DFT results

Crystal	Space group	System	Functional	Result	experimental value
MnNiPtRh	Pmmm, #47	-	DFT-r2SCAN	calculated energy band gap 0.00 eV	-
Ru4NiGe5	C2/m	-	DFT-PBEsol	V/N 13.4 Å³/atom	-
C8H12O4	P-1	-	PET-OMAD-S+D3(BJ) (machine-learned potential)	bulk modulus B 17 GPa	-
Ba2BiO6Sc	Fm-3m, #225	-	DFT-r2SCAN	electron effective mass 0.53 mₑ	-
Nb2Mo2AgCu3	P4mm	+1.6% biaxial strain in the (001) plane	TM	density of states N(E) averaged over approximately E_F ± 0.2 eV 0.774 states/eV per atom	-
O4Pb2Zr	I4/mmm, #139	-	DFT-r2SCAN	heat of formation -2.22 eV per atom	-
Heusler Co2FeSi	-	+5.4% shear strain between [001] and [110]	DFT-HSE06	density of states N(E) averaged over approximately E_F ± 0.2 eV 0.109 states/eV per atom; spin polarisation near the Fermi level 100 %; max. atomic spin moment m_s 3.211 μB	unstrained Co2FeSi (L2_1 full Heusler, Fm-3m): ordered moment = 2.6 μB (for Fe, 300 K, XMCD at L2)
orthorhombic O4SnW	-	+1.5% shear strain between [001] and [100]	DFT-r2SCAN	calculated minimum direct band gap 1.395 eV	unstrained O4SnW (β, cubic, P213): band gap = 2.6 eV